Simulation summary

orthorhombic Pb3O4 (Pbam), +4.5% strain along [010], no Poisson relaxation by r²SCAN (remark: without LO-TO splitting) -> maximum zone-center phonon frequency (no LO-TO splitting) 500 cm⁻¹ [observed: unstrained Pb3O4 (minium, P42/mbc): highest zone-centre phonon 548 cm⁻¹ (powder, 295 K, micro-Raman)]
GaAl6Sb3As4 (C2/m) by PET-MAD-S 1.6 (machine-learned potential) -> formation energy per atom -0.09 eV per atom
hcp Au by r²SCAN (remark: without LO-TO splitting) -> maximum zone-center phonon frequency (no LO-TO splitting) 138 cm⁻¹
rhombohedral AlZn3 (R-3m), (0001)-plane biaxial strain: +1.5% by r2SCAN-L -> density of states within about 0.2 eV of the Fermi energy 0.289 states/eV per atom, avg. Fermi velocity vF 13.62 10⁵ m/s
ZrTi2GeO8 (I-4) by r²SCAN -> wavenumber of the lowest-lying optical phonon at the Brillouin zone centre (negative if imaginary) 138.6 cm⁻¹
Cd6STe5 (C222) by Stillinger-Weber (force field) (remark: without LO-TO splitting) -> maximum zone-center phonon frequency (no LO-TO splitting) 331 cm⁻¹
Li2AuCoO4 (Pm) by GGA-PBEsol -> net spin moment 0.00 μB per atom
trigonal CsZnBiF6 (P312) by HISS -> wavenumber of the lowest-lying optical phonon at the Brillouin zone centre (negative if imaginary) -54.51 cm⁻¹
InGa4P2Sb3 (R3m), at 2 GPa by GGA-PBEsol -> atomic volume 25.3 Å^3/atom
trigonal SrCa2F6 (P-31m) by LDA -> electron band mass 0.57 m_0
BaSc2As2 (I4/mmm) by PET-MAD-S 1.6 (machine-learned potential) -> wavenumber of the lowest-lying optical phonon at the Brillouin zone centre (negative if imaginary) 55.56 cm⁻¹
orthorhombic K2ZnSe2 (Ibam) by optB86b-vdW -> calculated lowest direct bandgap 2.118 eV [observed: band gap 3.4 eV (powder, diffuse reflectance)]
cubic TaCr (Pm-3m) by GGA-PBEsol -> B0 238 GPa
orthorhombic ScPtCu (Cmcm) by LDA (VWN) -> density of states within about 0.2 eV of the Fermi energy 0.608 states/eV per atom
tetragonal Ca10CuAg (I4/mmm), (110)-plane biaxial strain: +1.2% by GGA-PBEsol (remark: without LO-TO splitting) -> maximum zone-center phonon frequency (no LO-TO splitting) 181 cm⁻¹
Ag2CuPSe4 (I-4) by r²SCAN (remark: doubtful) -> mh* (harmonic average over directions) 0.254 m_0
orthorhombic PdO2F (C2221) by GGA-PBEsol -> density of states within about 0.2 eV of the Fermi energy 0.482 states/eV per atom, G_Hill 28.45 GPa, Hill Young's modulus EH 75.92 GPa, Poisson's ratio (Hill) 0.334, isotropic aggregate VP 4.471 km s⁻¹, polycrystalline transverse sound velocity 2.231 km s⁻¹
tetragonal Na2HgSiSe4 (I-42m) by GGA-PBEsol (remark: doubtful) -> average ε∞ 6.142, n∞ (orientational average) 2.478
rhombohedral Sc2Se3 (R-3c) by HSE -> B0 72 GPa
rhombohedral Rb2PbSe2O8 (R-3m) by HSE06+BSE -> Eb^exc of the direct-exciton ground state 1.815 eV, lowest bright exciton energy 3.895 eV, RI at 589 nm (incl. excitons) 1.897
monoclinic Ga2Al3S8 (C2/m) by GGA-PBEsol -> atomic volume 18.3 Å^3/atom
In4P2AsSb (P3m1), -3% biaxial strain in the (0001) plane, other dimensions held by LDA -> calculated energy band gap 0.00 eV
trigonal Mg2SrO3 (P-3m1) by PET-OMAD-S (machine-learned potential) -> B0 125 GPa
orthorhombic CaBaTi2O6 (Amm2) by PET-OMAD-S (machine-learned potential) -> B0 96 GPa
tetragonal ZnPbAs2 (I-42d), at p = 2 GPa by HSE -> density of states within about 0.2 eV of the Fermi energy 0.007 states/eV per atom
chalcopyrite CuAlTe2, (100)-plane biaxial strain: +3% by HSE -> lattice constant c 12.37 angstrom, density ρ 5.059 g/cm3, average nearest-neighbor distance ⟨dNN⟩ 2.637 angstrom, shortest center-to-vertex distance in the Te coordination polyhedron 2.631 angstrom, distance from Te to its farthest first-shell neighbor 2.656 angstrom, out-of-plane strain normal to (100) -3.322 % [observed: unstrained CuAlTe2 (chalcopyrite, I-42d): a = 5.967, c = 11.8 Å, density 5.5 g/cm³]
NaCl-type ThN by r²SCAN -> C44 77.71 GPa, Poisson's ratio (Hill) 0.291, isotropic aggregate VP 5.104 km s⁻¹, polycrystalline transverse sound velocity 2.772 km s⁻¹, Debye temperature ΘD from the average sound velocity 356.2 K [observed: Debye temperature 284 K (calorimetric)]
tetragonal Ga4SbAsBi2 (I-4) by r²SCAN -> density ρ 6.473 g/cm3, average nearest-neighbor distance ⟨dNN⟩ 2.572 angstrom, unit-cell edge length a 6.129 angstrom, lattice constant c 12.20 angstrom, mean bond length at the Sb site for 4-fold coordination 2.652 angstrom, mean bond length at the As site for 4-fold coordination 2.491 angstrom
orthorhombic NbMo2 (Cmcm) by HSE (remark: without LO-TO splitting) -> maximum zone-center phonon frequency (no LO-TO splitting) 271 cm⁻¹
tetragonal Th2N2BrCl (P4mm) by GGA-PBEsol -> average ε∞ 6.355, n∞ (orientational average) 2.521, optical anisotropy Δn (ne − no) -0.171
cubic TiAgCuSn (F-43m) by optB88-vdW -> atomic volume 17.3 Å^3/atom
TaSi (Pnma) by HSE -> atomic volume 15.1 Å^3/atom